Simulation summary

We ran EAM (force field) on PtAgCuAl (space group Pmmm) (-0.8% biaxial strain in the (001) plane) (remark: doubtful: it relaxed to a cell whose proportions differ from the given one's by over 8%) and found that its V/N is 14.5 Å³/atom.
We ran DFT (r2SCAN) on In3TiSn2O6 (space group C2/m) (C2/m ordering, 56% unlike pairs) and found that its V/N is 15.0 Å³/atom.
In experiments on Bi3S3O2 (I4/mmm) at ambient pressure, the volume is 20.31 Å³/atom (diffraction). When Bi3S3O2 (space group I4/mmm) (at a pressure of 2 GPa) is calculated with rev-vdW-DF2, the V/N is 20.3 Å³/atom.
When RbGdS2 (R-3m) is measured, the volume is 27.92 Å³/atom (293 K, diffraction). We ran DFT (r2SCAN) on RbGdS2 (space group P63/mmc) and found that its V/N is 28.0 Å³/atom.
We ran optB88-vdW on HfTiZr2Te8 (space group C2) and found that its V/N is 30.6 Å³/atom.
When Pb5MgSe3S3 (space group P4/mmm) is calculated with DFT (PBEsol), the V/N is 26.0 Å³/atom.
We ran MACE-MPA-0 (machine-learned potential) on KRb5Ag2Br4 (space group C2/m) (-0.75% uniaxial strain along [100]) and found that its V/N is 43.4 Å³/atom.
When NiWSe4 (space group P2/c) is calculated with hybrid DFT (HSE06), the V/N is 18.7 Å³/atom.
We ran DFT (r2SCAN) on TiNb6Ge (space group Amm2) and found that its V/N is 17.5 Å³/atom.
In experiments on unstrained SiO2 (P3121), the volume is 12.56 Å³/atom (diffraction). When SiO2 (space group P21/c) ((001) biaxial strain, ε = -1%) is calculated with SevenNet-0+D3(BJ) (machine-learned potential) (remark: doubtful), the V/N is 15.4 Å³/atom.
When unstrained VAu2 (Cmcm) is measured, the volume is 15.93 Å³/atom (diffraction). We ran hybrid DFT (HSE06) on VAu2 (space group Cmcm) ((010) biaxial strain, ε = +3.6%) and found that its V/N is 17.9 Å³/atom.
When Hf4Se5S3 (space group Pm) (Pm order with 33% unlike pairs) is calculated with rVV10, the V/N is 24.9 Å³/atom.
We ran HSE06+D3 on N (space group Immm) and found that its V/N is 21.3 Å³/atom.
We ran vdW-DF-cx on HfPtS4 (space group C2/m) and found that its V/N is 20.0 Å³/atom.
Measurements on PbSe (Fm-3m) at ambient pressure find a volume of 28.45 Å³/atom (120 K, diffraction). When B2 PbSe (at a pressure of 2 GPa) is calculated with DFT (r2SCAN), the V/N is 25.8 Å³/atom.
We ran r2SCAN+D3(BJ) on MnAt2 (space group C2/m) and found that its V/N is 36.4 Å³/atom.
When HgMg5Se4Te2 (space group P3m1) is calculated with DFT (PBEsol), the V/N is 28.8 Å³/atom.
We ran DFT (LDA) on ZrHfSnSe6 (space group P3m1) and found that its V/N is 23.8 Å³/atom.
When Fe6AlSnC2 (space group I4/mmm) is calculated with DFT (r2SCAN), the V/N is 11.4 Å³/atom.
When CuInHf2O6 (space group R3) is calculated with DFT (r2SCAN), the V/N is 12.4 Å³/atom.
We ran vdW-DF3-opt2 on Na3Ba3As2Bi (space group P-62m) (at a pressure of 3 GPa) and found that its V/N is 29.0 Å³/atom.
We ran DFT (r2SCAN) on BeAg2SnTe4 (space group Ama2) and found that its V/N is 30.6 Å³/atom.
We ran DFT (r2SCAN) on TeS (space group P1) (at a pressure of 2 GPa) (remark: doubtful: it relaxed to a cell whose proportions differ from the given one's by over 8%) and found that its V/N is 27.2 Å³/atom.
We ran DFT (r2SCAN) on Ga3PAs2 (space group Immm) and found that its V/N is 18.2 Å³/atom.